Simulation summary

formula & space group & system & method & remark & result & measured \\
\hline
Hf$_5$Ga$_2$Ge$_3$ & R$\bar{3}$m & - & DFT-PBEsol & - & average DOS within approximately ±0.2 eV of the Fermi level 0.464 states/eV per atom & - \\
TiZnBi & I4/mmm & - & DFT (LDA) & - & average DOS within approximately ±0.2 eV of the Fermi level 0.692 states/eV per atom & - \\
Hf$_2$VAl & P4/mmm & - & DFT (LDA) & - & average DOS within approximately ±0.2 eV of the Fermi level 1.241 states/eV per atom; ⟨v$_F$⟩ 2.557 10⁵ m/s; spin polarisation in the vicinity of the Fermi level -15.31 %; maximum spin magnetic moment on a single atom 0.338 Bohr magnetons & - \\
Co$_2$Pd$_2$Cu & I4mm & - & DFT (r2SCAN) & - & average DOS within approximately ±0.2 eV of the Fermi level 0.686 states/eV per atom; spin polarisation in the vicinity of the Fermi level -54.30 %; maximum spin magnetic moment on a single atom 2.042 Bohr magnetons & - \\
Ni2TaAl & P4/mmm & - & rSCAN & - & average DOS within approximately ±0.2 eV of the Fermi level 0.639 states/eV per atom; ⟨v$_F$⟩ 4.735 10⁵ m/s & - \\
VFeCoNi & Pmmm & - & DFT (r2SCAN) & doubtful & average DOS within approximately ±0.2 eV of the Fermi level 0.441 states/eV per atom; ⟨v$_F$⟩ 3.472 10⁵ m/s; spin polarisation in the vicinity of the Fermi level -87.87 %; maximum spin magnetic moment on a single atom 2.535 Bohr magnetons; μ$_{orb}$ of the most magnetic element 0.048 Bohr magnetons & - \\
TaRu$_2$ & P6$_4$22 & at 6 GPa & DFT (r2SCAN) & - & average DOS within approximately ±0.2 eV of the Fermi level 1.122 states/eV per atom & - \\
Nb4Mo3Ni2 & P-3m1 & -2.25% uniaxial strain along [1-100], other dimensions held & optB86b-vdW & - & average DOS within approximately ±0.2 eV of the Fermi level 1.087 states/eV per atom & - \\
Fe$_3$CoSi$_4$ & R3 & - & WC & - & average DOS within approximately ±0.2 eV of the Fermi level 0.796 states/eV per atom; spin polarisation in the vicinity of the Fermi level 17.10 %; maximum spin magnetic moment on a single atom 0.450 Bohr magnetons & - \\
MnCo$_2$In$_3$ & P4/mmm & - & DFT-PBEsol & - & average DOS within approximately ±0.2 eV of the Fermi level 0.604 states/eV per atom; spin polarisation in the vicinity of the Fermi level -20.92 %; maximum spin magnetic moment on a single atom 3.010 Bohr magnetons; E$_{MCA}$ (positive: easy axis, negative: easy plane) 0.091 meV atom⁻¹; MCA energy density (+ easy axis, − easy plane) 0.960 MJ/m³; μ$_{orb}$ of the most magnetic element 0.027 Bohr magnetons & - \\
NiAs-type ScTe & P63/mmc & - & rev-vdW-DF2 & - & average DOS within approximately ±0.2 eV of the Fermi level 0.837 states/eV per atom; ⟨v$_F$⟩ 2.906 10⁵ m/s & - \\
Ti5Nb & P6/mmm & - & MS0 & - & average DOS within approximately ±0.2 eV of the Fermi level 1.053 states/eV per atom & - \\
Co5WSi4 & P4/mmm & - & DFT (r2SCAN) & - & average DOS within approximately ±0.2 eV of the Fermi level 0.275 states/eV per atom; spin polarisation in the vicinity of the Fermi level 49.71 %; Hill-averaged shear modulus G$_H$ 97.16 GPa; Hill Young's modulus E$_H$ 258.1 GPa; C11 378.1 GPa; C12 164.7 GPa & - \\
W$_2$ReSSe$_5$ & Cm & +3% (001) biaxial strain & DFT (LDA) & - & average DOS within approximately ±0.2 eV of the Fermi level 0.554 states/eV per atom & - \\
BaCuSO & Pmmm & uniaxially strained by +1.5% along [001], zero transverse strain & DFT-PBEsol & - & average DOS within approximately ±0.2 eV of the Fermi level 0.428 states/eV per atom; ⟨v$_F$⟩ 4.238 10⁵ m/s & - \\
hafnium monocarbide (HfC) & Fm$\bar{3}$m & lattice parameters set to TiC values & DFT (r2SCAN) & - & average DOS within approximately ±0.2 eV of the Fermi level 0.114 states/eV per atom & - \\
TiRuNi$_3$Co$_3$ & Amm2 & lattice parameters set to TiRuNi$_3$Al$_3$ values & OFR2 & - & average DOS within approximately ±0.2 eV of the Fermi level 1.250 states/eV per atom; spin polarisation in the vicinity of the Fermi level -67.11 %; maximum spin magnetic moment on a single atom 1.808 Bohr magnetons & - \\
NbAu$_2$ & P6/mmm & -1.5% (11$\bar{2}$0) biaxial strain & hybrid DFT (HSE06) & - & average DOS within approximately ±0.2 eV of the Fermi level 0.203 states/eV per atom & - \\
Mn$_3$FePt$_4$ & P4/mmm & - & optB88-vdW & not the ground state & average DOS within approximately ±0.2 eV of the Fermi level 0.607 states/eV per atom; spin polarisation in the vicinity of the Fermi level -45.10 %; maximum spin magnetic moment on a single atom 3.900 Bohr magnetons & - \\
BaMgCu$_2$P$_2$ & P$\bar{3}$m1 & +3% (10$\bar{1}$0) biaxial strain & HSEsol & - & average DOS within approximately ±0.2 eV of the Fermi level 0.055 states/eV per atom & - \\
BaYMn$_4$P$_4$ & P4/mmm & at 3 GPa & HSE12s & - & average DOS within approximately ±0.2 eV of the Fermi level 0.177 states/eV per atom; spin polarisation in the vicinity of the Fermi level -12.24 %; maximum spin magnetic moment on a single atom 4.383 Bohr magnetons & - \\
ScTiCu & P4/nmm & - & DFT (r2SCAN) & - & average DOS within approximately ±0.2 eV of the Fermi level 1.267 states/eV per atom & - \\
FePt8 & I4/mmm & - & vdW-DF-C09 & - & average DOS within approximately ±0.2 eV of the Fermi level 0.992 states/eV per atom; spin polarisation in the vicinity of the Fermi level -4.40 %; maximum spin magnetic moment on a single atom 3.232 Bohr magnetons & - \\
Ge$_9$Sn & I$\bar{4}$ & +1.6% (001) biaxial strain & DFT (r2SCAN) & - & average DOS within approximately ±0.2 eV of the Fermi level 0.005 states/eV per atom; strain-induced change in total energy 4.195 meV atom⁻¹; avg. in-plane stress (+ = tension) 1.883 GPa & - \\
Hf$_4$TaN$_4$ & I4/m & - & HISS & - & average DOS within approximately ±0.2 eV of the Fermi level 0.191 states/eV per atom & - \\
ScMnRuGe2 & I-4m2 & on the lattice of YMnRuGe2 & DFT-PBEsol & - & average DOS within approximately ±0.2 eV of the Fermi level 0.377 states/eV per atom; spin polarisation in the vicinity of the Fermi level 26.13 %; maximum spin magnetic moment on a single atom 2.780 Bohr magnetons & - \\
CrAs$_2$Se$_6$ & R3 & - & DFT (LDA) & - & average DOS within approximately ±0.2 eV of the Fermi level 0.600 states/eV per atom; maximum spin magnetic moment on a single atom 2.684 Bohr magnetons & - \\
MnPt2Ni3 & Pmmm & - & DFT-PBEsol & - & average DOS within approximately ±0.2 eV of the Fermi level 1.547 states/eV per atom; spin polarisation in the vicinity of the Fermi level 2.84 %; maximum spin magnetic moment on a single atom 3.083 Bohr magnetons & - \\
Zr$_2$BiN & P6$_3$/mmc & - & DFT-PBEsol & - & average DOS within approximately ±0.2 eV of the Fermi level 0.515 states/eV per atom & - \\
Ni$_3$AuCu$_2$Sn$_2$ & Amm2 & ε_[001] = +2%, uniaxial & DFT (r2SCAN) & - & average DOS within approximately ±0.2 eV of the Fermi level 0.531 states/eV per atom; strain-induced change in total energy 1.643 meV atom⁻¹; tension-positive uniaxial stress 2.027 GPa & - \\
lead iron tantalate (Pb$_2$FeTaO$_6$) & Pmm2 & uniaxially strained by +2% along [001], zero transverse strain & DFT-PBEsol & not the ground state & average DOS within approximately ±0.2 eV of the Fermi level 0.295 states/eV per atom; spin polarisation in the vicinity of the Fermi level -50.41 %; maximum spin magnetic moment on a single atom 3.458 Bohr magnetons; strain-induced change in total energy 2.340 meV atom⁻¹; tension-positive uniaxial stress 3.087 GPa & unstrained Pb2FeTaO6 (alloy, R3m): ordered moment = 3.08 μB (for Fe, 10 K, neutron powder diffraction) \\
Bi3AlO & Pm-3m & - & DFT (LDA) & - & average DOS within approximately ±0.2 eV of the Fermi level 0.656 states/eV per atom & - \\